Simulation summary

PBEsol gives Cd$_{4}$As$_{2}$I$_{3}$ [No. 205] an E$_{form}$ of -0.32 eV per atom. B3LYP predicts that GdAg$_{2}$ [No. 139] has an E$_{form}$ of -0.34 eV per atom. r²SCANh gives K2PdSe10 [Pbam] an E$_{form}$ of -0.48 eV per atom. r²SCAN0 gives orthorhombic BiNbO$_{4}$ an E$_{form}$ of -2.29 eV per atom. revTPSS gives monoclinic KClO3 [P21/m] an E$_{form}$ of -0.68 eV per atom. As measured, it has a formation enthalpy of -0.825 eV/atom (single crystal, 298 K). PET-MAD (a learned potential that was trained on r²SCAN), at its own relaxed structure and not DFT's predicts that CsNO3 [P31] has an E$_{form}$ of -1.08 eV per atom. Experimentally, it has a formation enthalpy of -495 kJ/mol, or -1.03 eV/atom (hexagonal). PBEsol predicts that KOH [No. 14] has an E$_{form}$ of -1.39 eV per atom. Experiment gives KOH (P21/m) a formation enthalpy of -425.85 kJ/mol (298 K). RPBE gives CaNb$_{2}$O$_{6}$ [No. 60] an E$_{form}$ of -2.71 eV per atom. In the lab, CaNb2O6 (Pbcn) shows a formation enthalpy of -2675.2 kJ/mol (298 K). r²SCAN gives B2 ScAu an E$_{form}$ of -0.85 eV per atom. In the lab, it shows a formation enthalpy of -152 kJ/mol. SCAN predicts that LaB$_{6}$ [No. 221] has an E$_{form}$ of -0.60 eV per atom. Experiment gives it a formation enthalpy of -400.4 kJ/mol (298 K, solution calorimetry in Pt). rev-vdW-DF2 predicts that monoclinic MoO$_{2}$ [No. 14] has an E$_{form}$ of -2.10 eV per atom. In the lab, MoO2 (P21/c) shows a formation enthalpy of -588.9 kJ/mol, or -2.035 eV/atom (298 K). PET-OMat (a learned potential that was trained on PBE), at its own relaxed structure and not DFT's gives tetragonal Mn$_{2}$B [No. 140] an E$_{form}$ of -0.38 eV per atom. In experiments on it, the formation enthalpy is -91.6 kJ/mol (tetragonal, 298 K). rVV10 predicts that tongbaite (Cr$_{3}$C$_{2}$) has an E$_{form}$ of -0.03 eV per atom. Experiment gives it a formation enthalpy of -87.8 kJ/mol (orthorhombic, 298 K). MS2 gives HoMnO$_{3}$ [No. 185] an E$_{form}$ of -2.86 eV per atom. LDA predicts that beta-NaFeO2-type LiGaSe$_{2}$ has an E$_{form}$ of -0.89 eV per atom. vdW-DF3-opt2 predicts that ZrIrSn [P-62c] has an E$_{form}$ of -0.76 eV per atom.